First-principles data

DFT (PBEsol) run on Y3AsS2 (space group #164) finished: volume = 21.5 Å³ per atom
DFT (PBEsol) run on K3Sc3Te5Se (space group #8) finished: volume = 30.3 Å³ per atom
r2SCAN meta-GGA run on CdY2ScC (space group #123) finished: volume = 22.2 Å³ per atom
DFT (PBEsol) run on HfNb2 (space group #187) finished: volume = 18.8 Å³ per atom
rVV10 run on Ga2Se2Te (space group R-3m), -0.5% biaxial strain in the (0001) plane finished: volume = 24.7 Å³ per atom [observed: unstrained Ga2Se2Te (I41md): volume = 28.26 Å³/atom (diffraction)]
r2SCAN meta-GGA run on InAlN2 (space group #122), -0.5% uniaxial strain parallel to [001] finished: volume = 12.7 Å³ per atom
HSE06+D3(BJ) run on ScGaTe3 (space group #36) finished: volume = 29.2 Å³ per atom
AM05 run on Zn4OTe3 (space group #215), +1.5% equibiaxial strain in (001) finished: volume = 23.5 Å³ per atom
r2SCAN meta-GGA run on Cd2Fe3Si (space group R-3m), +0.8% biaxial strain in the (0001) plane finished: volume = 14.9 Å³ per atom
r2SCAN meta-GGA run on ScCd3AlO6 (space group #160) finished: volume = 13.3 Å³ per atom
HSE06 hybrid DFT run on LaCuSeTe (space group #166) finished: volume = 27.6 Å³ per atom
r2SCAN meta-GGA run on Zn3S2Te (space group #119), -1% uniaxial strain parallel to [001] finished: volume = 22.3 Å³ per atom
BEEF-vdW run on MoWO6 (space group #2) finished: volume = 14.1 Å³ per atom
PET-OMAD-S (machine-learned potential) run on TaWMoRu (space group #216) finished: volume = 15.4 Å³ per atom
r2SCAN meta-GGA run on HfVAl (space group #129) finished: volume = 17.2 Å³ per atom
HSE06 hybrid DFT run on B2 NiMn (space group #221), +1.5% uniaxial strain parallel to [111] finished: volume = 13.1 Å³ per atom [observed: unstrained NiMn (Pm-3m): volume = 13.23 Å³/atom (diffraction)]
DFT (PBEsol) run on In4PAs2Sb (space group #121) finished: volume = 28.9 Å³ per atom
HSE06 hybrid DFT run on AgMg2GaS4 (space group #121) finished: volume = 22.2 Å³ per atom
optPBE-vdW run on Ra3BaO4 (space group #65) finished: volume = 23.4 Å³ per atom
r2SCAN meta-GGA run on LaCuGa (space group #44) finished: volume = 21.4 Å³ per atom
r2SCAN meta-GGA run on WIr2Ni (space group #123) finished: volume = 13.7 Å³ per atom
DFT (PBEsol) run on Pb2Sn2S3Se (space group #160) finished: volume = 25.2 Å³ per atom
r2SCAN meta-GGA run on GdGa3O6 (space group R3), -2.4% uniaxial strain along [0001] finished: volume = 10.6 Å³ per atom
DFT (PBEsol) run on wulfenite (PbMoO4) (space group I41/a), at 12 GPa finished: volume = 13.0 Å³ per atom [observed: PbMoO4 (I41/a) at ambient pressure: volume = 14.88 Å³/atom (diffraction)]
r2SCAN meta-GGA run on PbAu2ZnGa (space group #156) (remark: doubtful: it relaxed to a cell whose proportions differ from the given one's by over 8%) finished: volume = 21.7 Å³ per atom
HSEsol run on CaTi2Pt2 (space group #139) finished: volume = 19.5 Å³ per atom
r²SCAN+SOC run on VTa2W3 (space group #123) finished: volume = 16.0 Å³ per atom
PET-OMat-S (machine-learned potential) run on Cu2Co2PtNi (space group #123) finished: volume = 12.1 Å³ per atom
r2SCAN meta-GGA run on BaSiO3 (space group R-3m), +2.4% biaxial strain in the (11-20) plane finished: volume = 12.3 Å³ per atom
r²SCAN+D4 run on B4PAsSb2 (space group #25) finished: volume = 15.1 Å³ per atom
r2SCAN meta-GGA run on AlBr2I (space group #194) finished: volume = 32.2 Å³ per atom
r²SCAN+SOC run on Pd2CuSn2 (space group #164) finished: volume = 18.4 Å³ per atom